Crystal, Symmetry, System, expt., Method, Remark, Result
chalcopyrite As2SiZn, -, -, "refractive index = 3.19 (chalcopyrite, at 10600 nm)", RPBE, "of the electrons alone, at long wavelengths", refractive index 3.62; birefringence 0.0581
cubic BN, -, -, "shear modulus = 405 GPa (cubic, polycrystal, 298 K), Young's modulus = 850 GPa (cubic, polycrystal, bulk, 100 nm indent depth, nanoindentation), Poisson's ratio = 0.12 (cubic, polycrystal, 298 K), C11 = 820 GPa, C12 = 190 GPa", DFT-LDA, -, isotropic shear modulus 404 GPa; isotropic Young's modulus 908 GPa; isotropic Poisson's ratio 0.124; elastic constant C11 824 GPa; elastic constant C12 192 GPa; elastic constant C13 192 GPa
Ga3Sc5, "P63/mcm, hexagonal", -, "formation enthalpy = -475 kJ/mol (give or take 0.021, by high-temperature direct synthesis calorimetry)", DFT (PBE), -, energy of formation -0.52 eV per atom
bismuthinite (Bi2S3), "Pnma, orthorhombic", -, -, revPBE+D3, -, highest phonon at Γ with LO-TO splitting 298 cm⁻¹
weissbergite (TlSbS2), P-1, -, volume = 26.66 Å³/atom (diffraction), r2SCAN meta-GGA, -, volume 27.9 Å³ per atom
CdCl2-type Cl2Mn, -, -, -, revPBE, -, volume 32.3 Å³ per atom
K, Im-3m, on the r2SCAN structure, "bulk modulus = 3.2 GPa (bcc, 298 K)", RPA, -, bulk modulus 4 GPa
AgInTe2, I-42d, -, "a = 6.43, c = 12.59 Å (chalcopyrite)", revTPSS, -, lattice constant a 6.490 Å; lattice constant c 12.819 Å
CdI2-type HfTe2, -, -, -, r2SCAN+rVV10, -, longitudinal speed of sound 2.67 km/s; transverse speed of sound 1.64 km/s; Debye temperature 166 K
rock-salt PbSe, "Fm-3m, cubic", -, "shear modulus = 25.3 GPa (rock salt, ultrasonic sound velocity), Young's modulus = 65.2 GPa (300 K, from measured sound speeds, ultrasonic pulse-echo), Poisson's ratio = 0.28, C11 = 117.8 GPa (cubic, single crystal, 298 K), C12 = 19.3 GPa (300 K)", r2SCAN meta-GGA, -, isotropic shear modulus 29.6 GPa; isotropic Young's modulus 74.5 GPa; isotropic Poisson's ratio 0.260; elastic constant C11 128 GPa; elastic constant C12 13.4 GPa; elastic constant C13 13.4 GPa
sphene (CaO5SiTi), "C2/c, monoclinic", at the r2SCAN geometry, volume = 11.43 Å³/atom (diffraction), AFQMC, "in a supercell of 16 atoms, carried to the infinite crystal by the RPA", volume 11.4 Å³ per atom
hexagonal CuS, -, -, "CuS (P63/mmc): highest zone-centre phonon = 475 cm⁻¹ (film, Raman spectroscopy)", OFR2, without LO-TO splitting, top optical phonon 435 cm⁻¹